First-principles data

Within DD-PBE0, a neutral tin-site vacancy (VSn) in aluminum tin oxide (Al₂SnO₅) in Cmcm, No. 63 (48-atom supercell) is found to have a calculated largest Eg near the Fermi energy of 3.828 eV, a calculated energy of the lowest unoccupied state relative to the highest occupied state of 3.828 eV, a net spin magnetization integrated over the cell of 4 μB and a largest atomic spin magnetic moment of 0.835 μB.
Within HSE06, a cesium dopant on a rubidium site (CsRb) in H3 O2 Rb1 in Cmc2₁, No. 36 (1 out of 6) is found to have a calculated largest Eg near the Fermi energy of 5.895 eV and a calculated energy of the lowest unoccupied state relative to the highest occupied state of 5.895 eV.
Na1 P2 S6 Y1 in P1̄, No. 2 was studied in HSE06, where its calculated largest Eg near the Fermi energy equals 3.568 eV and its calculated energy of the lowest unoccupied state relative to the highest occupied state equals 3.568 eV.
Within HSE06, a neutral native oxygen interstitial (Oᵢ) in yttrium niobium oxide (YNbO₄) in P2/c, No. 13 (24-atom supercell) is found to have a calculated largest Eg near the Fermi energy of 5.026 eV and a calculated energy of the lowest unoccupied state relative to the highest occupied state of 5.026 eV. In experiments on undoped YNbO4 (C2/c), the band gap is 4.4 eV (transmittance).
Within LDA, a lead dopant on a mercury site (PbHg) in wurtz-stannite Cu₂HgSiS₄ (1 out of 4) is found to have a calculated largest Eg near the Fermi energy of 0.579 eV and a calculated energy of the lowest unoccupied state relative to the highest occupied state of 0.579 eV.
Within HSE06, an oxygen dopant on a nitrogen site (ON) (site 1 of 5) in ordered Sc₀.₂₅In₀.₂₅Al₀.₅N in R3̄m, No. 166 (dopant: O, 4.17%) is found to have a calculated largest Eg near the Fermi energy of 2.388 eV and a calculated energy of the lowest unoccupied state relative to the highest occupied state of 0.000 eV.
Within PBE0, an yttrium dopant on a scandium site (YSc) (site 3 of 5) in scandium copper oxide (Sc₅Cu₅O₁₃) in P1, No. 1 (dopant: Y, 20%) (remark: doubtful) is found to have a calculated largest Eg near the Fermi energy of 1.260 eV, a calculated energy of the lowest unoccupied state relative to the highest occupied state of 1.260 eV, a net spin magnetization integrated over the cell of 2 μB and a largest atomic spin magnetic moment of 0.692 μB.
Nb substituting for Zr (site 1 of 2) in BaSr3Zr4O12 in Pm (1 in 8) was studied in optPBE-vdW, where its calculated largest Eg near the Fermi energy equals 3.268 eV and its calculated energy of the lowest unoccupied state relative to the highest occupied state equals 0.000 eV.
cadmium mercury telluride (Cd₂HgTe₃) in C2, No. 5 was studied in HSE12s, where its calculated largest Eg near the Fermi energy equals 1.284 eV and its calculated energy of the lowest unoccupied state relative to the highest occupied state equals 1.284 eV.
Within HSE06, Ca3 O1 Si1 in Imma, No. 74 is found to have a calculated largest Eg near the Fermi energy of 0.589 eV and a calculated energy of the lowest unoccupied state relative to the highest occupied state of 0.589 eV. In the lab, Ca3 O1 Si1 (Imma) shows a band gap of 0.87 eV (powder, diffuse reflectance).
A neutral sulfur-site vacancy (VS) (site 6 of 6) in hafnium zirconium platinum sulfide (HfZrPtS₆) in P3m1, No. 156 (36-atom supercell) was studied in DD-RSH-CAM (remark: doubtful: the moment doesn't fit the electron count, so bands are partly filled on this k-mesh), where its calculated largest Eg near the Fermi energy equals 0.334 eV, its calculated energy of the lowest unoccupied state relative to the highest occupied state equals 0.000 eV, its net spin magnetization integrated over the cell equals 1.5 μB and its largest atomic spin magnetic moment equals 0.165 μB.
Within r2SCAN, a niobium dopant on a molybdenum site (NbMo) in calcium molybdenum oxide (CaMoO₄) in I4₁/amd, No. 141 (1 out of 6) is found to have a calculated largest Eg near the Fermi energy of 3.949 eV and a calculated energy of the lowest unoccupied state relative to the highest occupied state of 0.121 eV. In the lab, undoped CaMoO4 (I41/a) shows a band gap of 4.76 eV (single crystal, optical absorption edge).
A neutral native oxygen interstitial (Oᵢ) in potassium nickel oxide (K₃NiO₂) in P4₂/mnm, No. 136 (24-atom supercell) was studied in HSE06 (remark: doubtful), where its calculated largest Eg near the Fermi energy equals 1.087 eV.
Within HSE06, a neutral C vacancy in Al2CO in P-4m2 (32-atom cell) is found to have a calculated largest Eg near the Fermi energy of 0.682 eV and a calculated energy of the lowest unoccupied state relative to the highest occupied state of 0.386 eV.
Within r2SCAN, zinc cadmium selenide (Zn₁₇CdSe₁₈) in Cm, No. 8 is found to have a calculated largest Eg near the Fermi energy of 1.793 eV and a calculated energy of the lowest unoccupied state relative to the highest occupied state of 1.793 eV.
A tantalum dopant on an yttrium site (TaY) in 2H-YCuO₂ in P6₃/mmc, No. 194 (dopant: Ta, 25%) was studied in HSE03, where its calculated largest Eg near the Fermi energy equals 0.673 eV, its calculated energy of the lowest unoccupied state relative to the highest occupied state equals 0.547 eV, its net spin magnetization integrated over the cell equals 0.000 μB and its largest atomic spin magnetic moment equals 0.001 μB. When undoped YCuO2 (phase not stated) is measured, the optical gap is 3.5 eV.
Within r2SCAN+SOC, a scandium dopant on a calcium site (ScCa) in calcium yttrium tin oxide (CaY₂SnO₆) in R3, No. 146 (1 out of 4) is found to have a calculated largest Eg near the Fermi energy of 3.911 eV and a calculated energy of the lowest unoccupied state relative to the highest occupied state of 0.000 eV.
Within DD-r2SCANH, C2 Si1 Zr1 in P3m1, No. 156 is found to have a calculated largest Eg near the Fermi energy of 1.498 eV and a calculated energy of the lowest unoccupied state relative to the highest occupied state of 1.498 eV.
Within HSE06, a sheet of WMoS4 is found to have a calculated largest Eg near the Fermi energy of 2.254 eV and a calculated energy of the lowest unoccupied state relative to the highest occupied state of 2.254 eV.
Within HSE06, In4Al10GeSb13 in P1 is found to have a calculated largest Eg near the Fermi energy of 1.269 eV and a calculated energy of the lowest unoccupied state relative to the highest occupied state of 0.000 eV.
A neutral strontium antisite on the cesium site (SrCs) in cesium strontium fluoride (CsSrF₃) in P4/mbm, No. 127 (40-atom supercell) was studied in HSE06, where its calculated largest Eg near the Fermi energy equals 7.774 eV and its calculated energy of the lowest unoccupied state relative to the highest occupied state equals 0.000 eV.
Within HSE06, a chlorine dopant on a sulfur site (ClS) (site 3 of 4) in As1 Cu1 Pb1 S3 in Pmn2₁, No. 31 (1 out of 12) is found to have a calculated largest Eg near the Fermi energy of 1.181 eV, a calculated energy of the lowest unoccupied state relative to the highest occupied state of 1.181 eV, a net spin magnetization integrated over the cell of 1 μB and a largest atomic spin magnetic moment of 0.352 μB. In experiments on undoped As1 Cu1 Pb1 S3 (Pmn21), the band gap is 1.33 eV (295 K).
A boron dopant on a silicon site (BSi) in Mg2 O4 Si1 in Cmc2₁, No. 36 (1 out of 6) was studied in HSE06, where its calculated largest Eg near the Fermi energy equals 3.767 eV, its calculated energy of the lowest unoccupied state relative to the highest occupied state equals 2.636 eV, its net spin magnetization integrated over the cell equals 1 μB and its largest atomic spin magnetic moment equals 0.633 μB. In the lab, undoped Mg2 O4 Si1 (forsterite, Pnma) shows an optical gap of 7.5 eV (single crystal, onset of absorption, possibly excitonic, band gap may be higher, optical transmission).
Within DD-PBE0, Se2 Te4 W3 in P6̄m2, No. 187 is found to have a calculated largest Eg near the Fermi energy of 0.598 eV and a calculated energy of the lowest unoccupied state relative to the highest occupied state of 0.598 eV.